Simulation summary

HfSn2GeO8 (Cmm2, orthorhombic); LDA+U; computed smallest direct gap: 1.599 eV
Bi4NO4I (C2/m, monoclinic); HSE06; computed smallest direct gap: 1.037 eV
Janus SnSSe (P3m1, trigonal), biaxially strained by +0.5% in the (0001) plane; PBE+D3(BJ)+SOC; computed smallest direct gap: 1.062 eV
trigonal Se (P3_221, trigonal); HSEsol; computed smallest direct gap: 1.092 eV; vs observed: smallest direct gap = 1.95 eV (at an unstated temperature)
SnSi2S6 (C2, monoclinic); HSE06@PBE; computed smallest direct gap: 2.573 eV
BaCa2F6 (P-3m1, trigonal), biaxially strained by +0.8% in the (0001) plane; HSE06@PBE; computed smallest direct gap: 8.976 eV
Al4SbPAs2 (Pm, monoclinic), biaxially strained by -3% in the (001) plane; HSE06@PBE; computed smallest direct gap: 0.962 eV
InGaSeTe (R3m), +3% biaxial strain in the (0001) plane, other dimensions held; HSE06@PBE (remark: doubtful: the gap is so narrow that the bands may be crossed or inverted); computed smallest direct gap: 0.049 eV
Zn3TeO6 (R3, rhombohedral), at the lattice parameters of Ni3TeO6; r2SCAN; computed smallest direct gap: 2.178 eV
BaPbZr2O6 (P4/mmm), +1% biaxial strain in the (001) plane, other dimensions held; revPBE; computed smallest direct gap: 3.355 eV
BiGaO3 (C2/m), +1.6% uniaxial strain along [001], other dimensions held; HSE06@PBE; computed smallest direct gap: 2.834 eV
GeSi2O6 (C2); GW (G₀W₀@PBE); computed smallest direct gap: 8.055 eV
Ga3P2As (P3m1); GW (G₀W₀@PBE); computed smallest direct gap: 1.835 eV
Hf2TiS3Se3 (P3m1, trigonal), biaxially strained by -2.4% in the (0001) plane; r2SCAN0 (remark: doubtful: the step to a band edge, which was taken from another method's bands, may not hold here); computed smallest direct gap: 1.624 eV
Ba2YNbO6 (Fm-3m); LAK; computed smallest direct gap: 3.496 eV; vs observed: band gap = 3.8 eV (powder, diffuse reflectance)
InAlSb2 (R3m, rhombohedral), uniaxial strain ∥ [0001]: -1%; PBE0@PBE; computed smallest direct gap: 1.465 eV
Ga2PAs (P3m1, trigonal); GW (G₀W₀@PBE); computed smallest direct gap: 1.408 eV; vs observed: GaP0.5As0.5 (alloy, F-43m): smallest direct gap = 2.04 eV (polycrystal, 1e+17 carriers per cm³, 300 K, electroreflectance)
PbHfO3 (P4mm, tetragonal), at the lattice parameters of PbTiO3; HSE06; computed smallest direct gap: 3.624 eV; vs observed: unstrained PbHfO3 (perovskite, Pbam): band gap = 3.4 eV (optical measurement)
Cd7HgS8 (Cm); PBEsol; computed smallest direct gap: 0.850 eV
cubic BaZrO3 (Pm-3m), started as Amm2; HSE06@PBE; computed smallest direct gap: 5.304 eV; vs observed: smallest direct gap = 5.3 eV (cubic perovskite, Gamma-Gamma)
Cu2Ga2S3Se (C2); PBEsol; computed smallest direct gap: 0.559 eV; vs observed: CuGaS1.5Se0.5 (alloy, I-42d): optical gap = 2.14 eV (temperature not clearly stated, probably 77 K, absorption)
HfTiO4 (C2/m), +4.5% shear strain between [010] and [001]; PBE (remark: doubtful: the cells may differ in a second way, such as a distortion that only some of them made, so their differences needn't come from the stated change); computed smallest direct gap: 2.934 eV
Bi2Sb2Se3Te3, two-dimensional crystal; PBE; computed smallest direct gap: 1.123 eV
LiFePO4 (Fdd2, orthorhombic), collinear AFM, moments changing sign from one (001) plane to the next; HSEsol; computed smallest direct gap: 3.678 eV; largest spin moment on one atom: 3.694 μB; vs observed: LiFePO4 (olivine, Pnma): ordered moment = 3.93 μB (single crystal, for Fe, 10 K, single-crystal neutron diffraction)
Rb2O6BrCl (Cm, monoclinic); PBE0@PBE; computed smallest direct gap: 6.246 eV
B20 RuSi, under 6 GPa pressure; PBEsol0 (remark: doubtful: the step to a band edge, which was taken from another method's bands, may not hold here); computed smallest direct gap: 1.428 eV; vs observed: RuSi (P213) at ambient pressure: band gap = 0.31 eV (activated resistivity)
InGaO3 (R-3, rhombohedral); BLYP; computed smallest direct gap: 1.181 eV; vs observed: InGaO3 (β-Ga2O3 type, C2/m): band gap = 3.3 eV (approximate)
SnGe3Se2S2 (Pm), +1.5% biaxial strain in the (001) plane; GLLB-SC; computed smallest direct gap: 1.843 eV
SrTiO3 (Amm2, orthorhombic), at the lattice parameters of BaTiO3; GW (G₀W₀@PBE); computed smallest direct gap: 4.875 eV; vs observed: unstrained SrTiO3 (cubic perovskite, Pm-3m): smallest direct gap = 3.77 eV (single crystal, 300 K, spectroscopic ellipsometry)
ScAlN2 (R-3m); RPBE; computed smallest direct gap: 2.644 eV
Pb2HfTiO6 (Amm2, orthorhombic); r2SCAN+rVV10; computed smallest direct gap: 2.659 eV
InGa2Al3N6 (P3m1, trigonal); HSE03; computed smallest direct gap: 2.192 eV